Calculated properties

| crystal | symmetry | case | method | remark | result | observed |
|---|---|---|---|---|---|---|
| HfWO5 | No. 5 | +2.4% biaxial strain in the (100) plane | PBEsol | doubtful | directionally averaged hole effective mass (harmonic mean) 3.013 m_0 | - |
| Cu2CdSnO4 | No. 164 | at 20 GPa | PBEsol | - | volume per atom 12.3 Å³ per atom | - |
| Mo3S5Te | - | nanosheet, +2% biaxial strain in its plane | PBEsol | - | electron band mass 0.43 m_0 | - |
| ordered SrBr0.5I1.5 | No. 156 | - | BLYP+D3 | - | electron band mass 0.69 m_0 | - |
| YLuAl2O6 | No. 164 | +1.6% biaxial strain in the (10-10) plane | mBJ | - | directionally averaged hole effective mass (harmonic mean) 1.701 m_0 | - |
| rutile TiO2 | P42/mnm | +2.4% biaxial strain in the (001) plane | PBE | - | volume per atom 11.1 Å³ per atom | unstrained TiO2 (P42/mnm): volume = 10.39 Å³/atom (diffraction) |
| Sn3GeS4 | - | sheet | r2SCAN+rVV10 | doubtful | electron affinity 3.52 eV | - |
| ordered In0.5Al0.5Sb | No. 115 | +1.6% uniaxial strain along [001] | PBE0 | - | theoretical lowest direct band-gap energy E_dir 1.877 eV | - |
| Mo2Co3Ni3 | No. 47 | - | PET-OMat-S (machine-learned potential) | without LO-TO splitting | highest Γ-point phonon frequency 240 cm⁻¹ | - |
| AgGaSSe | No. 156 | - | PBE+D3(BJ) | - | formation energy -0.04 eV/atom | - |
| PtAgCuAl | No. 47 | -0.8% uniaxial strain along [010] | r2SCAN | - | volume per atom 14.4 Å³ per atom | - |
| ZnSnO3 | No. 62 | - | MACE-MPA-0 (machine-learned potential) | - | volume per atom 11.5 Å³ per atom | - |
| Mn | No. 229 | - | rev-vdW-DF2 | - | magnetic moment per atom 0.73 μ_B/atom | - |
| Al2PBr | R3m | - | r2SCAN | doubtful: it includes the strain energy of another functional's geometry | formation energy -0.31 eV/atom | - |
| Si2CN4 | No. 41 | +2.4% biaxial strain in the (001) plane | PBE | - | theoretical lowest direct band-gap energy E_dir 4.382 eV | - |
| InGa5Te6 | - | nanosheet, +1.2% biaxial strain in its plane | LDA | - | electron band mass 0.22 m_0 | - |